Computed values

According to DFT (r2SCAN), Al2AsSb (R3m, no. 160) (+1.5% biaxial strain in the (0001) plane, other dimensions held) has a calculated smallest direct gap of 0.771 eV.

According to HSE06@PBE, Al2PAs (R3m, no. 160) (+1.2% biaxial strain in the (0001) plane) has a calculated smallest direct gap of 2.834 eV.

According to LAK, AgCuO (Cmme, no. 67) (+2% uniaxial strain along [001], other dimensions held) has a calculated smallest direct gap of 0.763 eV.

At the HSE06@PBE level, Rb5Cl3Br2 (Immm, no. 71) (on the lattice of K5Cl3Br2) shows a calculated smallest direct gap of 6.023 eV.

According to PBEsol0, TiO2 (P3121) (at 5 GPa) has a calculated smallest direct gap of 6.040 eV. Experimentally, TiO2 (anatase, I41/amd) at ambient pressure has a smallest direct gap of 3.98 eV (experiment quoted from earlier work).

According to B3LYP, potassium aluminium tetrafluoride (I-4m2, no. 119) has a calculated smallest direct gap of 9.092 eV.

According to PBE0@PBE, Zr3Si3N8 (R3) (+1% uniaxial strain along [0001]) has a calculated smallest direct gap of 4.466 eV.

According to DFT (PBE), zinc-blende gallium monophosphide (F-43m, no. 216) has a calculated smallest direct gap of 1.592 eV. Experimentally, it has a smallest direct gap of 2.9 eV (sphalerite).

At the DFT-LDA level, Sr2CaMoO6 (Fm-3m, no. 225) (on the lattice of Ba2CaMoO6) shows a calculated smallest direct gap of 1.996 eV. Experimentally, unstrained Sr2CaMoO6 (P21/c) has a band gap of 2.7 eV (powder, diffuse reflectance).

At the DFT (PBE) level, zirconium(IV) silicate (R-3m, no. 166) shows a calculated smallest direct gap of 3.938 eV.

According to DFT (r2SCAN), gallium sesquiselenide (P6_122, no. 178) (at 6 GPa) has a calculated smallest direct gap of 1.633 eV. Experiment gives Ga2Se3 (α, sphalerite, F-43m) at ambient pressure a smallest direct gap of 2.1 eV.

According to DFT (PBE), PbCd3S4 (R3m) has a calculated smallest direct gap of 1.502 eV.

According to PBE0, 2H-copper indium oxide (P6_3/mmc, no. 194) (+3.6% shear strain between [11-20] and [0001]) has a calculated smallest direct gap of 3.182 eV.

According to GW (G₀W₀@PBE), Ge3HfO8 (Immm) has a calculated smallest direct gap of 3.494 eV.

At the GW (G₀W₀@PBE) level, ScLuO3 (P3m1) (+3.6% biaxial strain in the (0001) plane) (remark: doubtful: the result may have an error that comes from the set-up or the analysis) shows a calculated smallest direct gap of 4.805 eV.

At the HSE06@PBE level, MgZnCl4 (P-4m2, no. 115) (+2% uniaxial strain along [110], other dimensions held) shows a calculated smallest direct gap of 5.580 eV.

According to HSE06@PBE, GaAlAsSb (P3m1, no. 156) (-0.8% biaxial strain in the (0001) plane) has a calculated smallest direct gap of 0.803 eV.

According to DFT (PBEsol), SrCaCd4Sb4 (P-3m1, no. 164) (+0.5% biaxial strain in the (0001) plane) (remark: doubtful: the gap is so narrow that the bands may be crossed or inverted) has a calculated smallest direct gap of 0.116 eV.

At the DFT (PBEsol) level, LaYAl2O6 (Imm2, no. 44) (-1.5% uniaxial strain along [001]) shows a calculated smallest direct gap of 4.204 eV.

According to DFT (PBEsol), InGaO3 (Cm, no. 8) (+0.75% uniaxial strain along [010]) has a calculated smallest direct gap of 1.475 eV. When unstrained InGaO3 (β-Ga2O3 type, C2/m) is measured, the band gap is 3.3 eV (approximate).

At the TPSS level, Ga5AlN6 (R3, no. 146) shows a calculated smallest direct gap of 2.126 eV.

According to HSE06@PBE, ZnSO4 (Pnma) (+1.6% uniaxial strain along [010]) has a calculated smallest direct gap of 6.226 eV.

At the DFT (PBE) level, ZrCoBi (F-43m) (-1.5% uniaxial strain along [001]) shows a calculated smallest direct gap of 1.693 eV.

According to MS2, HfZrSi2O8 (I-4m2, no. 119) has a calculated smallest direct gap of 5.595 eV.

According to PBE0, B1 scandium(III) nitride has a calculated smallest direct gap of 2.719 eV. As measured, ScN (Fm-3m) has a smallest direct gap of 2.1 eV (rock-salt).

At the hybrid DFT (HSE06) level, BST 50/50 (Imm2, no. 44) shows a calculated smallest direct gap of 3.417 eV. In experiments on BaSrTi2O6 (alloy, Pm-3m), the smallest direct gap is 3.96 eV (film, optical transmittance).

At the DFT-LDA level, CdZn2O3 (Cm, no. 8) shows a calculated smallest direct gap of 0.156 eV.

According to HSE03, SbTaC2 (R3m, no. 160) (on the lattice of SbVC2) has a calculated smallest direct gap of 1.234 eV.

At the revPBE level, CaMg2Sb2 (P-3m1, no. 164) (-1% uniaxial strain along [11-20]) shows a calculated smallest direct gap of 1.535 eV.

At the DFT (PBE) level, InGa3N4 (P3m1) shows a calculated smallest direct gap of 0.530 eV. In experiments on InGa3N4 (alloy, P63mc), the band gap is 2.55 eV (film, 105 nm, 295 K, optical transmission).

According to rev-vdW-DF2, a freestanding sheet of In2PCl2I (remark: doubtful: the gap is so narrow that the bands may be crossed or inverted) has a calculated smallest direct gap of 0.134 eV.

At the GW (G₀W₀@PBE) level, HfPbO4 (Cmmm, no. 65) shows a calculated smallest direct gap of 1.730 eV.